Computed values

IrCo (space group R-3m), +0.8% strain applied along the [11-20] axis
functional: LDA
remark: not the ground state
density of states within about 0.2 eV of the Fermi level: 1.492 states/eV per atom
mean Fermi velocity: 3.785 10⁵ m/s
spin polarisation near the Fermi level: -4.84 %
largest spin moment on one atom: 1.287 μB
energy relative to the unstrained cell: 1.200 meV/atom
uniaxial stress, positive in tension: 3.999 GPa

CuInGeSe4 (space group I-4), biaxial ε∥ = +1%, (001) plane
functional: PBEsol
remark: doubtful
mean in-plane stress, positive in tension: 0.478 GPa

HfSn2GeO8 (space group Pmmm)
functional: PBE
calculated smallest direct gap: 1.078 eV

NaCl (space group P63/mmc), initial structure: P-62m
functional: PBE
volume: 23.5 Å³/atom
expt.: NaCl (Fm-3m): volume = 22.42 Å³/atom (295 K, diffraction)

CdMnTe2 (space group Cm)
functional: vdW-DF2
net magnetic moment: 0.00 μB/atom

Sr2Cd4TlIn (space group R-3m)
functional: PET-OMAD-S (machine-learned potential)
bulk modulus: 36 GPa

AlBNAs (space group P-6m2), cell parameters taken from AlBNP
functional: PET-MAD-S 1.6+D3(BJ) (machine-learned potential)
elastic constant C11: 498.9 GPa
elastic constant C12: 228.7 GPa
elastic constant C13: 12.36 GPa
elastic constant C33: 43.21 GPa
elastic constant C44: -4.26 GPa

Ca2TiSnO6 (space group P4/mmm)
functional: MACE-MPA-0 (machine-learned potential)
volume: 12.6 Å³/atom

Hf5CN4 (space group R-3m)
functional: PBE
volume: 11.8 Å³/atom

wurtzite CdS (space group P63mc), -2.4% uniaxial strain along [11-20], other dimensions held
functional: WC
energy relative to the unstrained cell: 4.123 meV/atom
uniaxial stress, positive in tension: -2.260 GPa

rhombohedral Bi (space group R-3m)
functional: PBE
remark: doubtful
density of states within about 0.4 eV of the Fermi level: 0.185 states/eV per atom

LiNiAlF6 (space group P321)
functional: PBE+U
net magnetic moment: 0.22 μB/atom